* Cu2ZnGeSe4 (I-4, No. 82): DFT-HSE06 calculated smallest direct gap 1.188 eV; vs measured: band gap 1.38 eV (powder, diffuse reflectance)
* Ca2SnTe3 (P-3m1, No. 164): DFT (LDA) hole mass (harmonic mean over directions) 0.277 m_e
* MgAl2Se4 (R-3m, No. 166): HSE06+D3(BJ) calculated smallest direct gap 2.136 eV
* PbSnSe2 (P4/mmm, No. 123): revTPSS volume 28.2 Å³/atom